HfOSc2W [P4/mmm] / HSE06 / computed Eg 0.00 eV
Ba2CaO6Se [Fm-3m] / PBE0 / computed Eg 5.24 eV
Ca6O2Se3 [C2/m] / N12-SX / computed Eg 0.71 eV
TaNbCuAl3 [R3m], -2% uniaxial strain along [1-100] / r²SCAN / computed Eg 0.00 eV
TiZrS3Se [Cm] / B3PW91 / computed Eg 1.30 eV
CuSc2Zr2 [I4/mmm], on the lattice of Sc2Zr2Ag / TM / computed Eg 0.00 eV
Al2InN3 [I-4m2] / HSE06 / computed Eg 2.94 eV
Ga2Zr [P6/mmm] / N12-SX / computed Eg 0.00 eV
Hf2Se3Te3Ti [P3m1], at 2 GPa / N12-SX / computed Eg 0.00 eV
CaCl2N2 [C2/m], +2.4% biaxial strain in the (001) plane / rVV10 / computed Eg 5.21 eV
Cu2ZnSiS4 [Pc], +1% uniaxial strain along [100] / HSE06 / computed Eg 3.00 eV; vs measured: unstrained Cu2ZnSiS4 (α, orthorhombic): band gap = 3.04 eV
IrMo4Nb2Pt [Pm] / LDA / computed Eg 0.00 eV
Al4O7Sr [C2/c], +2% uniaxial strain along [010] / DD-r2SCANH / computed Eg 7.59 eV; vs measured: Al4O7Sr (C2/c): optical gap = 5.11 eV (powder, doped with 15% Dy3+, combustion synthesis, UV absorption)
B2ReTi [Amm2] / AM05 / computed Eg 0.00 eV
Sn6STe5 [P-3m1], at 2 GPa / HSE06 / computed Eg 0.00 eV
Bi4CdGa4S [R3m] / LDA / computed Eg 0.00 eV
C7Mo2Si2Ti3 [R3m] / AM05 / computed Eg 0.00 eV
HgMgSe2 [Pmn2_1] / PBEsol / computed Eg 0.46 eV
Cu3Mo [Pmm2] / vdW-DF-cx / computed Eg 0.00 eV
CuLiO4Sc2 [R-3m], 1 + 1 superlattice / HSE06 / computed Eg 3.63 eV
chalcopyrite ZnSiP2 [I-42d], -3% uniaxial strain along [110], other dimensions held / HSE06 / computed Eg 1.92 eV; vs measured: unstrained ZnSiP2 (chalcopyrite, I-42d): band gap = 2.1 eV
CdMgSSe [Pmm2], +1.6% biaxial strain in the (010) plane / WC / computed Eg 1.47 eV
Si7Sn [Cmm2] / HSE06 / computed Eg 0.64 eV
La2GaCoO6 [R-3] / HSE06 / computed Eg 3.72 eV
MgCd3SeTe3 [Pmm2] / GLLB-SC / computed Eg 1.73 eV
HfO3Pb [R3m], -2.25% biaxial strain in the (0001) plane, other dimensions held / N12-SX / computed Eg 4.25 eV; vs measured: unstrained HfO3Pb (perovskite, Pbam): band gap = 3.4 eV (optical measurement)
Co3Nb [Fmmm] / PBEsol+SOC / computed Eg 0.00 eV
Hf2ZrSe6 [R-3] / HSE06+D3(BJ) / computed Eg 0.71 eV
Al2MoRu3 [Cmmm] / BEEF-vdW / computed Eg 0.00 eV
SrTiF6 [R-3m], -2.25% biaxial strain in the (0001) plane / r²SCAN / computed Eg 4.85 eV
NaO2Sb [C2/c] / DD-RSH-CAM / computed Eg 3.29 eV
YGaAl2N4 [Pmm2], +3.6% uniaxial strain along [010] / DD-r2SCANH / computed Eg 3.76 eV